MACE-MPA-0+D3(BJ) (machine-learned potential) run on Bi4O3S3 (space group C2) finished: lowest q = 0 optical phonon frequency ν_opt (minus sign if imaginary) = 22.91 1/cm
PBEsol run on GaPb2SbO6 (space group P4/mmm), +2% biaxial strain in the (100) plane finished: total energy per atom referenced to zero strain = 9.022 meV atom⁻¹, average of the two in-plane principal stresses (tension taken as positive) = 5.540 GPa
PBEsol run on mu-Nb6Co7 (space group R-3m), +3% biaxial strain in the (0001) plane, other dimensions held finished: magnetic moment = 0.12 μ_B/atom
LDA run on Ti3CaBa2O9 (space group P4/mmm) finished: hole conductivity effective mass (directional harmonic mean) = 1.706 m_0
PBE+D3(BJ) run on CdAl2GeO6 (space group R3), +1.5% shear strain between [1-100] and [11-20] finished: calculated E_gap = 2.51 eV
PBE run on ZrHfCo4Si4 (space group C2/m) (remark: doubtful: it includes the strain energy of another functional's geometry) finished: ΔHf = -0.76 eV atom⁻¹
r2SCAN run on ZrHfPbBaO6 (space group I-4) finished: ΔHf = -3.25 eV atom⁻¹
PBE+U run on CrNaSi2O6 pyroxene finished: magnetic moment = 0.30 μ_B/atom
r2SCAN run on SnGeBi4Te8, 2D form, +3.6% biaxial strain in its plane finished: CBM effective mass = 0.11 m_0
vdW-DF-cx run on GaInO2 (space group Cmmm) finished: volume per atom = 18.1 Å³/atom
PBE+U run on Ir2VBa3O9 (space group P63/mmc) finished: ΔHf = -2.32 eV atom⁻¹
RPBE run on MnFeBr4, sheet, +4% uniaxial strain in its plane, at right angles to a shortest lattice vector, other dimensions held finished: workfunction = 4.90 eV
PET-OMat-S (machine-learned potential) run on FeCoB2 (space group P21/m) finished: ΔHf = -0.36 eV atom⁻¹
PBEsol run on NiFe2 (space group C2/m), +0.5% biaxial strain in the (001) plane finished: volume per atom = 10.9 Å³/atom
PBEsol run on cubic CdTe finished: volume per atom = 33.9 Å³/atom [observed: volume = 34.01 Å³/atom (diffraction)]
MACE-MPA-0 (machine-learned potential) run on Nb3Ta3C4 (space group P3m1) (remark: without LO-TO splitting) finished: highest-frequency Γ mode without LO–TO splitting = 647 1/cm